First-principles data

With mBJ, we obtain for Sr$_3$HfPb$_2$O$_9$ [Cmmm] a calculated minimum direct band gap of 1.466 eV.
Calculations on LaTaO$_2$S$_2$ [R$\bar{3}$m] with GGA-PBEsol (remark: doubtful: the gap is so narrow that the bands may be crossed or inverted) yield a calculated minimum direct band gap of 0.825 eV.
With r²SCAN, we obtain for anti-Ruddlesden-Popper Ba$_4$Sb$_2$O (-1.5% [110] uniaxial strain) a calculated minimum direct band gap of 0.931 eV.
With HSE06@PBE, we obtain for WMo$_3$S$_3$Te$_5$ [Pm] (biaxially strained by -1.6% in the (001) plane) a calculated minimum direct band gap of 1.365 eV.
With GGA-PBE, we obtain for orthorhombic ZnSiN$_2$ [Pna2$_1$] a calculated minimum direct band gap of 3.505 eV.
Calculations on Na3V6N11 [P4bm] (+3.6% biaxial strain in the (100) plane) with r²SCAN0 yield a calculated minimum direct band gap of 2.794 eV.
With HSE06@PBE, we obtain for SnZnS$_2$ [R3m] (biaxially strained by -2.4% in the (0001) plane) a calculated minimum direct band gap of 1.978 eV.
With GW (G0W0 from PBEsol), we obtain for MoSe2 [R3m] (on the lattice of MoS2) a calculated minimum direct band gap of 1.810 eV. In experiments on unstrained MoSe2 (P63/mmc), the smallest direct gap is 1.42 eV (bulk).
With HSE06@PBE, we obtain for cubic Na3SbSe4 [I-43m] a calculated minimum direct band gap of 1.861 eV.
With PBE0@PBE, we obtain for hexagonal Y$_2$O$_3$ [P$\bar{3}$m1] a calculated minimum direct band gap of 6.916 eV. In the lab, Y2O3 (bixbyite, Ia-3) shows a band gap of 5.5 eV.
With GGA-PBEsol, we obtain for ZrSiC2 [P3m1] a calculated minimum direct band gap of 0.723 eV.
Calculations on GeSi2 [Cm] with GGA-PBEsol yield a calculated minimum direct band gap of 0.445 eV.
Calculations on GaHfP$_2$F [P$\bar{6}$m2] with HSE yield a calculated minimum direct band gap of 0.433 eV.
Calculations on In$_3$Ga$_2$P$_3$As$_2$ [Imm2] (+1.5% biaxial (010) strain at constant perpendicular cell length) with HSE yield a calculated minimum direct band gap of 1.137 eV.
Calculations on ZrSi$_3$O$_8$ [P3] with HSE yield a calculated minimum direct band gap of 6.755 eV.
With PBE0, we obtain for YScGaN$_3$ [P3m1] (in the YScInN$_3$ lattice) a calculated minimum direct band gap of 3.471 eV.
With GGA-PBE, we obtain for a 2D sheet of TiZrP2Cl2 (under an in-plane biaxial strain of +2%) (remark: doubtful: the gap is so narrow that the bands may be crossed or inverted) a calculated minimum direct band gap of 0.319 eV.
With GFN1-xTB (tight binding), we obtain for a nanosheet of PtSe$_2$ a calculated minimum direct band gap of 1.252 eV.
Calculations on SnZnSi2O6 [C2/c] (+1.5% biaxial strain in the (100) plane) with HSE06@PBE yield a calculated minimum direct band gap of 4.300 eV.
Calculations on CaSc$_2$SnO$_6$ [R$\bar{3}$] with HSE yield a calculated minimum direct band gap of 5.652 eV.
With HSE06@PBE, we obtain for PbSnSTe [C2/m] a calculated minimum direct band gap of 0.442 eV.
With HSE06@PBE, we obtain for rutile-type SiO$_2$ (uniaxially strained by -3.6% along [110], zero transverse strain) a calculated minimum direct band gap of 7.975 eV. As measured, unstrained SiO2 (P42/mnm) has an optical gap of 8.75 eV (single crystal, 290 K, optical absorption threshold).
With PBE0@PBE, we obtain for Ga$_2$O$_3$ [R$\bar{3}$] (-2.4% [0001] uniaxial strain) a calculated minimum direct band gap of 5.283 eV. Experimentally, unstrained Ga2O3 (β, C2/m) has a smallest direct gap of 4.9 eV (ARPES).
Calculations on LiAsWO6 [Imma] with HSE06@PBE yield a calculated minimum direct band gap of 4.506 eV.